DFT results

rhombohedral MoBe2LiO4 (R-3m) | r²SCAN+U | largest atomic moment: 1.72 μB | magnetisation: 0.49 T
Zr2TaB6 (P6/mmm) | r²SCAN | volume: 9.8 Å³ per atom
Mn3(BO3)2 (Cc) | HSE06 | formation energy: -2.23 eV per atom
tetragonal CrAl2S4 (I-4) | r²SCAN | volume: 21.9 Å³ per atom
Nb3Ga2 (P4/mbm), no spin | PBE | bulk modulus: 167 GPa
orthorhombic Os2NbB6 (Cmcm) | r²SCAN | bulk modulus: 315 GPa
orthorhombic BeU4Si3 (Pmmn) | r²SCAN | largest atomic moment: 0.92 μB | magnetisation: 0.02 T | size of the spin polarisation at Fermi level: 3 % | lead of parallel spins over the best other order: -18 meV per magnetic atom
orthorhombic ZrGeTe (Pnma) | r²SCAN | bulk modulus: 95 GPa
Hg3F2 (I4/mmm) | r²SCAN+D4 | volume: 21.5 Å³ per atom
orthorhombic Mg2Y2S5 (Cmcm) | HSE06 | theoretical band gap: 2.56 eV
hexagonal Lu2C3N6 (P6/mmm) | r²SCAN+D3 | volume: 16.6 Å³ per atom [lab value: Lu2C3N6 (R32): volume 15.16 Å³/atom (293 K, diffraction)]
hexagonal Sn3Rh2CoGd3 (P-62m) | r²SCAN | density: 9.69 g/cm³ | energy above competing phases: 40 meV/atom | cohesive energy: 4.91 eV/atom | states at Fermi level: 0.49 per eV per atom